DFT results

LiSc [P4/nmm], (100)-oriented surface, slab thickness = 8.0 Å / PBEsol / E_vac − E_F 3.0 eV
alpha-cristobalite germanium dioxide [P4_12_12], (001)-oriented surface, slab thickness = 11.0 Å / r2SCAN (remark: doubtful: it includes the strain energy of another functional's geometry) / surface formation energy 1.7 J/m2
ZrTi3Nb2N6 [P4/mmm], C substituting for N (next to 6 Ti), 16.7% C / PBEsol / DOS within ~0.4 eV of E_F 0.385 states/eV per atom
Fe4B3 [C2/c], (001)-oriented surface, slab thickness = 7.5 Å / r2SCAN / magnetic moment per atom 1.2 Bohr magnetons per atom
MoIr [R-3m] / PBE+rVV10L / DOS within ~0.4 eV of E_F 0.819 states/eV per atom
Zr2InC MAX phase / PBE (remark: doubtful: it includes the strain energy of another functional's geometry) / formation energy from the elements -0.8 eV atom⁻¹
WMoS4, nanosheet / HSE06 / calculated largest energy gap near the Fermi level 2.417 eV / calculated highest occupied to lowest unoccupied eigenvalue gap 2.417 eV
MgNiO2 [R-3m], neutral point defect V_O, 28-atom supercell / r2SCAN / M_tot per cell 12 μB / maximum atom-resolved spin moment 1.642 μB
CsRbCd2Br6 [Fm-3m] / PBEsol / formation energy from the elements -1.4 eV atom⁻¹
GaAlN2 [P3m1], neutral point defect V_Ga, 36-atom cell, chemical potentials of the pure elements / r2SCAN+rVV10 (remark: doubtful: it includes the strain energy of another functional's geometry) / formation energy 7.5 eV
nickeline (nickel arsenide), neutral point defect V_Ni, supercell of 32 atoms, under arsenic-rich conditions / PBEsol / formation energy 0.2 eV
NaCu3TiSe4 [P-43m], Cd substituting for Na, 1 in 4 / WC (remark: doubtful: it includes the strain energy of another functional's geometry) / ΔE_sub 2.3 eV
Cr [Im-3m], (111) surface, 6.5 Å film / r2SCAN / E_vac − E_F 4.3 eV; vs observed: Cr (bcc, Im-3m): work function 4.6 eV
CsGeBr2Cl [Cm], (010)-oriented surface, slab thickness = 12.0 Å / PBE / VBM depth below vacuum 5.9 eV
VOCl (vanadium(III) oxychloride) [Pmmn], nanosheet, thickness of 2 layers / LDA / DOS within ~0.2 eV of E_F 0.896 states/eV per atom / spin polarization near the Fermi level 100 % / maximum atom-resolved spin moment 1.481 μB
TiSn3S4Te4 [R3m], neutral point defect V_S (next to 3 Sn), 24-atom cell, chemical potentials of the pure elements / r2SCAN (remark: doubtful: it includes the strain energy of another functional's geometry) / formation energy 1.2 eV
KBiS2 [P4/mmm], (110) surface, 8.9 Å film / PBEsol (remark: doubtful: the reference from which the result counts may be unsound) / surface formation energy 0.2 J/m2
TiMoN2 [P-6m2] / PBEsol / DOS within ~0.2 eV of E_F 0.600 states/eV per atom / mean carrier speed at the Fermi energy 2.564 10⁵ m/s
Cd4Se2STe [Pm] / AM05 (remark: doubtful) / hole effective mass (harmonic mean over directions) 0.167 m_0
RuIr5 [C2/m], (010) surface, 12.1 Å film / LDA / DOS within ~0.2 eV of E_F 1.146 states/eV per atom
Nb3Co8Al [C2/m] / r2SCAN (remark: doubtful: it includes the strain energy of another functional's geometry) / formation energy from the elements -0.1 eV atom⁻¹
BiSbSeTe2 [R3m] / PBE+D3(BJ) / formation energy from the elements -0.2 eV atom⁻¹
NbTaC2 [P4/mmm], (110)-oriented surface, slab thickness = 11.2 Å / PBE / DOS within ~0.2 eV of E_F 0.361 states/eV per atom
beta-lead(II) oxide / HSEsol / calculated direct band gap 3.039 eV; vs observed: PbO (P4/nmm): smallest direct gap 2.84 eV (300 K, optical absorption)